DFT (LDA) run on Sc4As3S [Cmmm], +1% biaxial strain in the (001) plane finished: average volume per atom = 18.9 Å³ per atom
PET-OMat-S (machine-learned potential) run on HfIrSi2 [Pmn21, No. 31] finished: average volume per atom = 15.3 Å³ per atom
SevenNet-0 (machine-learned potential) run on ordered In0.5Al0.5P [P-4m2, No. 115] finished: average volume per atom = 23.4 Å³ per atom
DFT-PBEsol run on KLiCdO2 [P3m1, No. 156] finished: average volume per atom = 14.3 Å³ per atom
DFT-r2SCAN run on Sn2Zn2Se3Te [C2, No. 5] (remark: doubtful: it relaxed to a cell whose proportions differ from the given one's by over 8%) finished: average volume per atom = 27.8 Å³ per atom
DFT-HSE06 run on Mn2FeGe [F-43m] (remark: doubtful) finished: average volume per atom = 15.1 Å³ per atom
DFT-PBEsol run on CaGe4O9 [C2, No. 5], +1% biaxial strain in the (010) plane finished: average volume per atom = 12.2 Å³ per atom
DFT-r2SCAN run on Y2ZnIn [Fm-3m], +1% biaxial strain in the (110) plane finished: average volume per atom = 25.1 Å³ per atom
DFT-HSE06 run on RuIr2Zn6Pd3 [Cmmm, No. 65] finished: average volume per atom = 13.8 Å³ per atom
PBEsol+D3 run on LaGeN2F [Cmcm] finished: average volume per atom = 15.1 Å³ per atom
r2SCANh+SOC run on LaCu5F8 [I-4m2, No. 119] finished: average volume per atom = 14.3 Å³ per atom
AM05 run on ordered NiGe0.5Si0.5 [Pmn21, No. 31] finished: average volume per atom = 12.4 Å³ per atom
vdW-DF-cx run on magnesium chromate [Cmcm, No. 63] finished: average volume per atom = 12.3 Å³ per atom; vs expt.: volume = 11.78 Å³/atom (diffraction)
vdW-DF-cx run on MgLu3C [Pm-3m, No. 221] finished: average volume per atom = 22.1 Å³ per atom
BLYP run on W5Mo [P4/mmm, No. 123] finished: average volume per atom = 16.7 Å³ per atom
DFT-PBEsol run on ZrNi2P2 [I4/mmm, No. 139] finished: average volume per atom = 12.7 Å³ per atom
PET-MAD-S 1.6 (machine-learned potential) run on magnesium cyanamide [R-3m, No. 166], +2% uniaxial strain along [0001] finished: average volume per atom = 11.0 Å³ per atom
DFT-PBEsol run on Ca2SnSe2S [Imm2, No. 44] finished: average volume per atom = 25.0 Å³ per atom
PET-OMat-S (machine-learned potential) run on Mg2HgZn2Te5 [R3m, No. 160] finished: average volume per atom = 33.0 Å³ per atom
MACE-MPA-0 (machine-learned potential) run on HfZn3 [P63/mmc, No. 194] finished: average volume per atom = 16.0 Å³ per atom
HISS run on TaAgPtPd [I-4m2, No. 119] finished: average volume per atom = 15.7 Å³ per atom
DFT-r2SCAN run on Zn3Ag5Al4 [Cm, No. 8] finished: average volume per atom = 15.8 Å³ per atom
rVV10 run on SnSc2Te4 [R-3m, No. 166] finished: average volume per atom = 31.7 Å³ per atom
DFT-PBEsol run on ordered Cd0.25Hg0.75Te [R3m, No. 160], at 0.5 GPa finished: average volume per atom = 34.0 Å³ per atom
BKS (force field) run on silica [C2, No. 5] finished: average volume per atom = 17.6 Å³ per atom; vs expt.: SiO2 (P3221): volume = 12.56 Å³/atom (diffraction)
rVV10 run on CaLuSe2 [R-3m, No. 166] finished: average volume per atom = 24.5 Å³ per atom
EAM (force field) run on Au3Cu [Pm-3m], -2% biaxial strain in the (110) plane finished: average volume per atom = 15.2 Å³ per atom; vs expt.: unstrained Au3Cu (Pm-3m): volume = 17.07 Å³/atom (diffraction)
DFT-r2SCAN run on SbRh3 [Pm-3m, No. 221] finished: average volume per atom = 15.1 Å³ per atom
PET-OMAD-S (machine-learned potential) run on Zr2GaN [Cm, No. 8] finished: average volume per atom = 15.8 Å³ per atom
WC run on K2CdF6 [Fm-3m, No. 225] finished: average volume per atom = 16.3 Å³ per atom
DFT-PBEsol run on LaIn2BiS4 [P2/m] finished: average volume per atom = 26.5 Å³ per atom
DFT-HSE06 run on V2Ni4Al3Ga3 [I4/mmm, No. 139] finished: average volume per atom = 12.5 Å³ per atom